crystal & space group & case & theory & remark & result & experiment \\
\hline
AlB2-type CrB$_2$ & - & - & BEEF-vdW & - & spin moment of Cr 1.37 μB & ordered moment = 0.5 μB (hexagonal C32 (AlB2-type), single crystal, for Cr, neutron scattering) \\
V$_2$Ag$_4$O$_7$ & Pbca, no. 61 & - & HSE06+D3 & - & volume 13 Å³/atom & - \\
1T-TiSe2 & P-3m1 & - & r2SCANh & - & elastic constant C33 22.7 GPa; elastic constant C44 7.1 GPa; elastic constant C66 43.3 GPa & C33 = 39 GPa (trigonal, single crystal, inelastic neutron scattering), C44 = 14.3 GPa, C66 = 39 GPa (trigonal, single crystal, inelastic neutron scattering) \\
mullite-type Mn$_2$BiO$_5$ & - & - & revPBE+D3 & D3 may have made this false & static permittivity 29 & - \\
NbS2Cl2 & C2/m & - & MS2 & - & lattice constant a 6.313 Å; lattice constant b 11.117 Å; lattice constant c 7.292 Å; cell angle β 110.51 degrees & a = 6.278, b = 11.091, c = 6.693 Å (crystal structure determination, on the paper's own axes) \\
FeGe2 & I4/mcm & - & r2SCAN+D4 & in its own antiferromagnetic order & net moment 0.0 μB/atom & - \\
ThSi2-type USi$_2$ & - & - & AM05 & - & lattice constant a 3.838 Å; lattice constant c 13.943 Å & a = 3.922, c = 14.154 Å \\
α-MnMoO4 & C2/m & - & PBE & - & spin moment of Mn 3.98 μB & - \\
B20 CoSi & P213 & - & revPBE & - & spin moment of Co 0.00 μB & - \\
rock-salt AgF & Fm-3m & - & PBE0 & - & calculated least direct gap 3.81 eV & smallest direct gap = 4.63 eV (single crystal, direct transition at zone centre) \\
spinel CdEr$_2$S$_4$ & - & - & HSE06+D3 & 4f levels left out & calculated least direct gap 2.06 eV & band gap = 1.8 eV (spinel) \\
K$_2$MgC$_2$O$_6$ & R-3m, no. 166 & - & PBE & - & isotropic shear modulus 26.1 GPa; isotropic Young's modulus 66.5 GPa; isotropic Poisson's ratio 0.275; elastic constant C11 146 GPa; elastic constant C12 48.2 GPa; elastic constant C13 20.2 GPa & - \\
scheelite WCaO$_4$ & - & - & PBE+D3 & - & bulk modulus 79 GPa & bulk modulus = 80.54 GPa (tetragonal, 293 K, adiabatic, Hill average of single-crystal elastic constants) \\
chalcopyrite MgSiP$_2$ & - & structure from r2SCAN relaxation & r2SCANh & - & calculated least direct gap 2.09 eV & band gap = 2.03 eV (chalcopyrite, 298 K, pseudodirect, E perpendicular to c, photoconductivity) \\
WB4 & P63/mmc & - & optB86b-vdW & - & lattice constant a 2.952 Å; lattice constant c 10.998 Å & - \\
Al$_4$W & Cm, no. 8 & - & r2SCAN0 & - & volume 16 Å³/atom & - \\